AFQMC on cohesion (with the RPA's size correction) run on NaCaYCdF8 (#119) finished: AFQMC cohesive energy = 4.93 eV per atom, correlation fraction of the cohesive energy (E_coh^corr/E_coh) = 24 %
DFT (r2SCAN) run on V5B6(081) slab (#65) finished: E_vac − EF = 4.74 eV
hybrid DFT (HSE06) run on La3ScO6 (#148) finished: formation energy per atom = -3.57 eV per atom
DFT (r2SCAN) run on chalcopyrite CdSiAs2 (I-42d) finished: formation energy per atom = -0.20 eV per atom [experiment: formation enthalpy -74.5 kJ/mol]
DFT (r2SCAN) run on Nd11Cu4In9 (#65) finished: formation energy per atom = -0.53 eV per atom
r2SCAN+U run on schafarzikite-type CoAs2O4 finished: formation energy per atom = -1.36 eV per atom
r2SCAN+rVV10 run on CaCuSb (#194) finished: theoretical density = 5.43 g/cc, formation energy ΔEcp relative to the most competing phases = -58 meV per atom, E_coh per atom = 3.83 eV per atom, Fermi-level density of states = 0.03 per eV per atom
r2SCAN+DMFT at 600 K with a fixed double counting run on Y2Co2Al (#71) finished: magnetic-ion character at the poorer band edge in DMFT, set to 0 if gapless or if a wide band determines the gap = 0.00 %
DFT (r2SCAN) run on Mn3Fe (Immm) finished: bulk modulus K = 91 GPa
r2SCAN+rVV10 run on chalcopyrite CdSnSb2 finished: shear modulus G = 20 GPa, E = 52 GPa
DFT (r2SCAN) run on cubic potassium hexafluorosilicate (#225) finished: shear modulus G = 12 GPa, E = 30 GPa
DFT (PBEsol) run on rock-salt thorium monoselenide finished: bulk modulus K = 114 GPa [experiment: bulk modulus 125 GPa (high-pressure X-ray diffraction)]
hybrid DFT (HSE06) run on Be4Te3Se (#115) finished: computed smallest direct band-gap energy Eg,dir = 2.60 eV, bandgap calculated with spin–orbit coupling (SOC) = 2.30 eV
an optimally tuned hybrid (PBE-based, with a spin-orbit correction) run on Mg3HgS4 (P-43m) finished: computed band gap indirectness (E_dir − Eg) from the optimally tuned hybrid = 0.00 eV
G0W0 from r2SCAN run on Bi2S6O21 (#2) finished: minimum direct G0W0 band gap (r2SCAN starting point) = 7.39 eV, ΔEg (direct minus fundamental, G0W0 from r²SCAN) = 0.02 eV
DFT (r2SCAN) run on Au2ZrAl (Pmmn), (110) surface (remark: perhaps lowered by a distortion) finished: surface energy = 1.19 J/m^2